Q: What does r2SCAN+rVV10 give for the (11-20) face of intermetallic Zr2Pd3NiAl2 (P3m1) (8.4-Å-thick slab)?
A: The surface energy is 2.11 J/m².

Task: estimate the rMS-RPBEl result for the (11-20) surface of BaSrBiAt (R3m) (5.0 Å film).
Answer: ionization energy 3.42 eV

Q: What does HSE06 give for a sheet of PbAt2 (P63mc) (2 layers)?
A: The electron affinity is 3.75 eV.

Q: What does r2SCAN give for a K atom occupying a Sr lattice site in intermetallic SrMg2Au (Cmcm) (1 out of 8)?
A: The lattice constant a is 4.427 Å, the lattice constant b is 11.44 Å, the lattice constant c is 8.359 Å, the mean distance from the doped site to its 13 nearest neighbours is 3.601 Å and the change in volume per atom is 0.809 %.

Task: estimate the DSH result for P substituting for Se (site 2 of 4) in In2GaSe2S (P3m1) (1 in 16).
Answer: net spin moment of the cell 1 μB and largest spin moment on one atom 0.251 μB

Task: estimate the HSE06 result for a film with its surfaces parallel to the (110) planes of intermetallic LaYRuCu (thickness ~7 Å, Au replacing the outermost Cu atoms).
Answer: work function 3.27 eV

Q: What does HSE06 give for the (010) face of magnesium cadmium zinc selenide (MgCdZn2Se4) (Cm) (10.3-Å-thick slab)?
A: The calculated band gap is 2.75 eV.

Q: What does PET-OMat-S (machine-learned potential) give for Li substituting for Au in TmNi4Au (F-43m) (1 in 4)?
A: The substitution energy is 0.34 eV.

Q: What does r2SCAN+SOC give for a neutral Al-site vacancy in intermetallic TiMo5Al2 (R-3m) (32-atom supercell)?
A: The density of states within about 0.4 eV of the Fermi level is 0.727 states/eV per atom.

Q: What does HSE03 give for the (11-20) surface of SrNiSi2 (R3m) (7.8 Å film)?
A: The work function is 3.39 eV.

Task: estimate the HSE06 result for a neutral Ba-site vacancy (13-fold site) in barium bismuth phosphide (Ba5Bi2P) (P-1) (32-atom supercell, referenced to the pure elements) (remark: doubtful: it includes the strain energy of another functional's geometry).
Answer: formation energy 0.40 eV

Task: estimate the HSE06 result for the (11-20) face of MnLaSbO6 (P312) (10.2-Å-thick slab).
Answer: surface energy 1.29 J/m²

Q: What does PBEsol give for a film with its surfaces parallel to the (101) planes of intermetallic Pd4Ag3 (~8 Å thick ({771} of the parent cubic lattice))?
A: The calculated band gap is 0.00 eV.

Q: What does r2SCAN give for the (0001) face of scandium iridium silicide (Sc4Ir2Si) (R-3m) (14.6-Å-thick slab)?
A: The surface energy is 1.14 J/m².

Task: estimate the SOGGA11 result for Al substituting for Ga (site 3 of 4) in Ga6PSb5 (Pmm2) (1 in 24) (remark: doubtful: it includes the strain energy of another functional's geometry).
Answer: substitution energy -0.38 eV

Task: estimate the LDA result for Mg2CdZnO4 (I-42m).
Answer: hole mass (harmonic mean over directions) 0.634 m_e

Task: estimate the mBEEF result for the (11-20) face of lanthanum iron silicide (LaFe2Si) (R3m) (7.8-Å-thick slab).
Answer: density of states within about 0.2 eV of the Fermi level 0.757 states/eV per atom, spin polarisation near the Fermi level -22.33 % and largest spin moment on one atom 2.455 μB

Task: estimate the r2SCAN result for a neutral P vacancy (site 1 of 8) in Ga7AlP8 (Cm) (32-atom cell, from the pure elements).
Answer: formation energy 2.95 eV

Q: What does PBEsol give for vanadium nickel germanide (VNiGe) (Pnma)?
A: The density of states within about 0.4 eV of the Fermi level is 0.890 states/eV per atom.

Task: estimate the r2SCAN result for the (001) surface of rock-salt SrS (Fm-3m) (14.9 Å film).
Answer: surface energy 0.46 J/m²

Q: What does r2SCAN give for the (110) face of intermetallic Ti5Ru4Al (P4/mmm) (4.3-Å-thick slab)?
A: The work function is 4.33 eV.

Task: estimate the PBEsol result for the (110) surface of RuCuGa2 (P4/mmm) (6.6 Å film).
Answer: density of states within about 0.2 eV of the Fermi level 0.444 states/eV per atom

Task: estimate the r2SCAN result for K substituting for Rb in RbBS3 (P21/c) (1 in 8) (remark: doubtful: the cell isn't fully relaxed).
Answer: calculated widest gap near the Fermi level 2.668 eV and calculated gap between filled and empty levels 2.668 eV

When undoped VScO4 (I41/amd) is measured, the optical gap is 3.49 eV (77 K, lowest band of the luminescence excitation spectrum).
Q: What does r2SCAN give for a Ni atom occupying a vanadium lattice site in scheelite-type VScO4 (1 out of 4)?
A: The calculated widest gap near the Fermi level is 0.784 eV and the calculated gap between filled and empty levels is 0.263 eV.